Calculated properties

Within r²SCAN+D3(BJ), C38H22 (P21/c) (at 2 GPa) is found to have an a-axis length of 11.09 Å, a lattice parameter b of 5.681 Å, a unit-cell parameter c of 17.55 Å, a density of 1.464 g/cm^3, a mean nearest-neighbour distance of 1.154 Å and a shortest C–neighbor distance in the first coordination shell of 1.077 Å. When C38H22 (P21/c) is measured, a = 11.787, b = 5.957, c = 18.334 Å (single crystal, 173 K, single-crystal X-ray diffraction, on the paper's own axes). Within MACE-MPA-0 (machine-learned potential), In2SnO (P63/mmc) is found to have a wavenumber of the lowest-lying optical phonon at the Brillouin zone centre (negative if imaginary) of -151.5 cm-1. Within MS2, LaMg2Si2 (P4/mmm) (remark: doubtful: it includes the strain energy of another functional's geometry) is found to have a ΔH_f of -0.47 eV/atom. TaMoTiC3 (C2/m) was studied in MS-PBEl, where its electronic DOS in a window of about ±0.4 eV centered on the Fermi energy equals 0.377 states/eV per atom.